DFT results

CsSbO<sub>2</sub> (space group C2/c) was studied in HSE06@PBE, where its theoretical energy band gap equals 3.44 eV.
Within vdW-DF-C09, the (10-10) surface of tin monocarbide (space group P6<sub>3</sub>mc) (H-capped slab of thickness 9.2 Å) is found to have a theoretical energy band gap of 1.98 eV.
When bulk BaSe (Fm-3m) is measured, the band gap is 3.58 eV. The (110) surface of rock-salt BaSe (space group Fm-3m) (9.3 Å film) was studied in GGA-PBEsol, where its theoretical energy band gap equals 1.86 eV.
Within HSE06@PBE, MoSeTe (space group P-3m1) is found to have a theoretical energy band gap of 0.78 eV.